Calculated properties

DFT-PBE predicts that the (010) surface of HfTiO4 (space group P21/m) (3.6 Å film) has a computed direct band gap of 3.918 eV. When RhZr2 (I4/mcm) is measured, a = 6.49, c = 5.605 Å (CuAl2 type, reacted at 1130 C). DFT-r2SCAN predicts that RhZr2 (space group I4/mcm, tetragonal) has a unit-cell parameter a of 6.492 angstrom and a unit-cell edge length c of 5.652 angstrom. r²SCAN+rVV10 predicts that a sheet of black As (N = 5 layers) has an ionization energy of 4.48 eV. r²SCAN+D3(BJ) gives Cl substituting for S in 2H-WSSe (space group P63mc) (1 in 8) a unit-cell parameter a of 3.232 angstrom, a unit-cell edge length c of 12.72 angstrom, an average distance from the dopant site to its 3 nearest neighbors of 2.525 angstrom and a ΔV/V (per-atom volumes) of 0.083 %. SevenNet-0 (machine-learned potential) predicts that Na2NbO6Ta (space group R3, rhombohedral) has an average volume per atom of 12.4 Å³ per atom. DFT-PBE predicts that the (10-10) surface of wurtzite SiGe (space group P63mc) (3.4 Å film, hydrogen-capped) has an electron affinity of 3.30 eV. optB88-vdW predicts that the (0001) face of Rh3Si2 (space group P-3m1, trigonal) (15.1 Å thick film) has a workfunction of 4.96 eV. Measurements on InTe (Fm-3m) find a volume of 29.22 Å³/atom (diffraction). DFT-PBE predicts that InTe (space group I4/mcm, tetragonal) has an average volume per atom of 33.6 Å³ per atom. DFT-PBEsol gives the (0001) face of ReW4 (space group R-3m, rhombohedral) (13.6 Å thick film) an avg. NN distance rNN of 2.617 angstrom, a height difference between the highest and lowest nuclei in the film of 12.19 angstrom and a minimum nearest-neighbour distance of 2.495 angstrom. PET-OMAD-S (machine-learned potential) gives Ag3CuLi4S4 (space group I-42m, tetragonal) an average volume per atom of 16.4 Å³ per atom. DFT (LDA) predicts that In substituting for Ga (next to 4 As) in Ga5PAs4 (space group I-4) (1 in 15) has a unit-cell parameter a of 8.845 angstrom, a unit-cell edge length c of 5.595 angstrom, an average distance from the dopant site to its 4 nearest neighbors of 2.570 angstrom and a ΔV/V (per-atom volumes) of 1.462 %. DFT-PBEsol gives a sheet of Mo4SSe3Te4 (remark: doubtful: the cell and its end members may not have kept one structure) a mixing enthalpy ΔH_mix with respect to MoSTe and MoSeTe in the same 2D structure of -2.023 meV atom⁻¹. DFT-PBEsol predicts that VPd3Ni2Si3 (space group Amm2) has a unit-cell parameter a of 3.598 angstrom, a unit-cell edge length b of 10.38 angstrom, a unit-cell edge length c of 6.239 angstrom, a density ρ of 8.152 g/cm3, an avg. NN distance rNN of 2.381 angstrom and an average bond length from Si to its 9 closest atoms of 2.473 angstrom. DFT-PBE gives NbVC (space group P3m1) a bulk modulus B of 216 GPa. DFT-r2SCAN gives the (100) face of BiInNi2 (space group Pmn21, orthorhombic) (4.0 Å thick film) a workfunction of 4.11 eV. PET-OMAD-S (machine-learned potential) gives Sc2Al3Ga (space group R-3m) an average volume per atom of 17.4 Å³ per atom. DFT-PBEsol gives WMoN2 (space group P3m1) (remark: without LO-TO splitting) a highest optical phonon frequency at Γ of 740 cm-1. DFT-r2SCAN gives a neutral Sc vacancy (V_Sc) in cubic NSc (Sc-rich environment, 32 atoms per supercell) (remark: doubtful) a defect formation enthalpy ΔHf of 10.19 eV. PBE+D3(BJ) gives a neutral Te interstitial in Sb6STe8 (space group P-1) (30-atom cell, from the pure elements) a defect formation enthalpy ΔHf of 2.22 eV. DFT-r2SCAN gives a sheet of MoTe2 an electron affinity of 3.85 eV. DFT-r2SCAN gives the (010) face of Cu2Pt (space group P21/m, monoclinic) (6.7 Å thick film) a workfunction of 4.58 eV. DFT-PBE predicts that N3NbTaV (space group P3m1, trigonal) has an electronic density of states near the Fermi level (within about 0.4 eV) of 0.148 states/eV per atom. PBEsol+D3(BJ) gives a neutral As vacancy (site 2 of 3) in Al2AsP (space group P3m1) (48-atom cell, from the pure elements) (remark: doubtful: it includes the strain energy of another functional's geometry) a defect formation enthalpy ΔHf of 3.73 eV. DFT-PBEsol gives a Ga-on-Mg substitution (Ga_Mg) (site 2 of 3) in Cd3Mg3SeTe5 (space group P3m1, trigonal) (1/9 substitution) a computed E_LUMO − E_HOMO of 0.000 eV.